{"formula": "Al₁₀Cu₂NbTaTi₂", "sg": "I4/mmm, #139", "xc": "hybrid DFT (HSE06)", "volume [Å³/atom]": 15.6}
{"formula": "C₆CoCs₂N₆Na", "sg": "Fm3̄m, #225", "xc": "rSCAN", "remark": "doubtful", "electron effective mass [m_e]": 6.63}
{"formula": "Mn2PdNi3", "sg": "P2/m", "xc": "OFR2", "density of states within about 0.2 eV of the Fermi level [states/eV per atom]": 0.650, "spin polarisation near the Fermi level [%]": -29.74, "largest spin moment on one atom [μB]": 3.569}
{"formula": "As₂HfSb₂Zr₃", "sg": "P3m1, #156", "xc": "DFT (PBEsol)", "remark": "without LO-TO splitting", "highest zone-center phonon [cm-1]": 268}
{"formula": "IrRu₇", "sg": "I4/mmm, #139", "xc": "SevenNet-0 (machine-learned potential)", "remark": "without LO-TO splitting", "highest zone-center phonon [cm-1]": 185}
{"formula": "AuPd2CuSn2", "sg": "P3m1", "xc": "HSE12", "volume [Å³/atom]": 16.9}
{"formula": "θ-Al₂Cu", "sg": "I4/mcm, #140", "case": "(100) biaxial strain, ε = -2.4%", "xc": "DFT (PBEsol)", "volume [Å³/atom]": 14.0, "measured": "unstrained Al2Cu (I4/mcm): volume 14.96 Å³/atom (diffraction)"}
{"formula": "CeGa", "sg": "Cmcm, #63", "xc": "DFT (PBEsol)", "lattice constant a [Å]": 4.292, "lattice constant b [Å]": 11.03, "lattice constant c [Å]": 4.073, "density [g/cm³]": 7.229, "mean distance to the nearest neighbour [Å]": 2.824, "measured": "a = 4.473, b = 11.339, c = 4.201 Å (on the paper's own axes)"}
{"formula": "Cd5S4Se", "sg": "I4/m", "case": "-2% uniaxial strain along [001]", "xc": "vdW-DF-C09", "energy relative to the unstrained cell [meV/atom]": 3.709, "uniaxial stress, positive in tension [GPa]": -2.996}
{"formula": "Ag₃Cu₂In₂Ni", "sg": "R3m, #160", "case": "under 5 GPa pressure", "xc": "DFT (PBEsol)", "volume [Å³/atom]": 15.0}
{"formula": "F₆Na₈S", "sg": "R3̄, #148", "xc": "PET-MAD-S 1.6+D3(BJ) (machine-learned potential)", "lowest optical phonon at the zone centre (negative if imaginary) [cm⁻¹]": 68.11}
{"formula": "CuLa₂MnSi₄", "sg": "Amm2, #38", "xc": "DFT (r2SCAN)", "density of states within about 0.2 eV of the Fermi level [states/eV per atom]": 0.382, "spin polarisation near the Fermi level [%]": -34.39, "largest spin moment on one atom [μB]": 3.177}
{"formula": "UBi2O6", "sg": "P-3m1", "case": "+1% biaxial strain in the (0001) plane", "xc": "DFT (PBEsol)", "lowest optical phonon at the zone centre (negative if imaginary) [cm⁻¹]": 65.03, "mean electronic relative permittivity": 7.814, "long-wavelength refractive index (mean over directions)": 2.795, "birefringence (extraordinary less ordinary index)": -0.043}
{"formula": "Au₆TiY", "sg": "P1, #1", "case": "P1 ordered phase, 50% dissimilar pairs", "xc": "DFT (PBEsol)", "density of states within about 0.4 eV of the Fermi level [states/eV per atom]": 0.514, "energy relative to the Pmm2 order [meV/atom]": 4.304}
{"formula": "AsAu₂PSe₈", "sg": "P4̄, #81", "xc": "TM", "remark": "doubtful: it relaxed to a cell whose proportions differ from the given one's by over 8%", "formation energy [eV/atom]": 0.07}
{"formula": "Ba₂CoO₂S₂Zn", "sg": "P3m1, #156", "case": "fixed Sr₂CoZnO₂S₂ cell", "xc": "hybrid DFT (HSE06)", "remark": "doubtful: two programs disagree under PBEsol", "mean distance from the Ba site to its 3 nearest neighbours [Å]": 2.437}